Formula, Space group, Case, Theory, Remark, Result, observed
SnSi5C6, #156, -, GLLB-SC, -, calculated energy gap 1.91 eV, -
AlN (aluminum nitride), -, -1.6% strain applied along the [0001] axis, DFT (PBE), -, conduction-band effective mass 0.29 m_e, -
Yb3SnO (ytterbium tin oxide), #221, -, DFT (PBE), -, volume per atom 22.1 A^3/atom, volume = 22.63 Å³/atom (diffraction)
TiNbGe2 (titanium niobium germanide), #38, -, r2SCAN+SOC, -, DOS at EF 0.394 states/eV per atom; ⟨vF⟩ 6.456 10⁵ m/s, -
ZnCr6GeC2, #123, -, DFT (PBE), -, density of electronic states g(E) within roughly 0.2 eV on either side of the Fermi level 0.981 states/eV per atom, -
ZnCd3O4, P-43m, +0.5% biaxial strain in the (001) plane, r2SCAN+rVV10, -, volume per atom 14.9 A^3/atom, -
BiCs2PO4, #5, -, DFT (PBE), -, ΔEf -1.48 eV atom⁻¹, -
V2Se5 (vanadium selenide), #139, -, LAK, -, calculated energy gap 0.00 eV, -
B2 AgMg, #221, +3% strain applied along the [110] axis, PBE+SOC, -, volume per atom 19.0 A^3/atom, unstrained AgMg (Pm-3m): volume = 18.16 Å³/atom (diffraction)
V2Ti3C2N3, #160, [0001]–[1-100] shear strain: +1.8%, DFT (LDA), -, average nearest-neighbor distance 2.046 angstrom; minimum first-shell distance around N 2.038 angstrom; d_max from N to its first coordination shell 2.127 angstrom, -
Ba2ZrSnO6 (barium zirconium tin oxide), #225, at 5 GPa, B3LYP, -, calculated energy gap 6.19 eV, "BaZr0.5Sn0.5O3 (alloy, Pm-3m) at ambient pressure: band gap = 4.2 eV (UV-vis diffuse reflectance at room temperature)"
Ag2K2SeTe, #99, -, WC, -, directional harmonic mean hole mass ⟨1/mh*⟩⁻¹ 0.281 m_e, -
MoCoSi4 (molybdenum cobalt silicide), #123, -, SevenNet-l3i5 (machine-learned potential), -, ΔEf -0.37 eV atom⁻¹, -
GaN (gallium nitride), -, under biaxial strain of +0.75% in the (0001) plane, GFN1-xTB (tight binding), -, volume per atom 13.1 A^3/atom, unstrained GaN (P63mc): volume = 11.52 Å³/atom (diffraction)
LiMnO2 (lithium manganese oxide), #13, at 4 GPa, PBE0, -, net magnetic moment μ 0.00 Bohr magnetons per atom, -
RuCoNiSi6 (ruthenium cobalt nickel silicide), #156, [11-20]–[0001] shear strain: +1.5%, DFT (PBEsol), -, average nearest-neighbor distance 2.318 angstrom; minimum first-shell distance around Si 2.264 angstrom; d_max from Si to its first coordination shell 2.916 angstrom, -
InGaAlSb3 (indium gallium aluminum antimonide), #9, -, PET-OMat-S (machine-learned potential), -, compression modulus 43 GPa, -
AlCu, P-6m2, "+2.4% biaxial strain in the (0001) plane, other dimensions held", EAM (force field), doubtful: it relaxed to a cell whose proportions differ from the given one's by over 8%, lowest optical phonon frequency at Γ (imaginary shown as negative) 121.4 1/cm, -
KTl6VO6 (potassium thallium vanadium oxide), #166, -, PBE+U, -, volume per atom 23.6 A^3/atom, -
ZnCd5S5Se, #3, +3% strain applied along the [001] axis, DFT (PBEsol), -, conduction-band effective mass 0.11 m_e, -
InGa3Al2N6 (indium gallium aluminum nitride), #6, "+2% strain along [010], no Poisson relaxation", DFT (PBEsol), -, calculated smallest direct gap 1.444 eV, -
TaVN2, P-6m2, +1% biaxial strain in the (0001) plane, DFT (r2SCAN), -, a-axis length 2.887 angstrom; unit-cell edge length c 5.507 angstrom; crystal density 10.86 g/cc; average nearest-neighbor distance 2.140 angstrom; minimum first-shell distance around V 2.117 angstrom; d_max from V to its first coordination shell 2.117 angstrom, -
B2Te5, #87, -, MACE-MPA-0 (machine-learned potential), without LO-TO splitting, highest optical phonon frequency at Γ 539 1/cm, -
AlSb (aluminum antimonide), -, -, DFT (PBE), -, calculated smallest direct gap 1.255 eV, "smallest direct gap = 2.3 eV (zincblende, 295 K, critical point E0, electroreflectance)"
Ga4PAsSb2, #8, under biaxial strain of -0.8% in the (001) plane, hybrid DFT (HSE06), -, calculated smallest direct gap 1.065 eV, -
ScMo2Cr, P2/m, +2% biaxial strain in the (100) plane, DFT (r2SCAN), -, density of electronic states g(E) within roughly 0.2 eV on either side of the Fermi level 0.957 states/eV per atom; ⟨vF⟩ 3.725 10⁵ m/s, -
YTeCl, #186, -, PBE0@PBE, -, calculated energy gap 2.96 eV, -
ScCo6InN2, P4/mmm, -, DFT (PBE), -, net magnetic moment μ 0.54 Bohr magnetons per atom, -
InGaSe2, P63mc, -, PBE+D4, -, ΔEf -0.50 eV atom⁻¹, -
Sr-Mn-Pb-Bi compound SrMnPbBi, #139, -, PW91, not the ground state, density of electronic states g(E) within roughly 0.2 eV on either side of the Fermi level 0.883 states/eV per atom; electron spin polarization in an energy window around EF -20.16 %; max. atomic spin moment ms 3.785 μ_B, -
HfRuSi (hafnium ruthenium silicide), #216, -, MACE-MPA-0 (machine-learned potential), -, compression modulus 148 GPa, -
GaScO3 (gallium scandium oxide), #8, -, DFT (PBEsol), -, ΔEf -2.70 eV atom⁻¹, -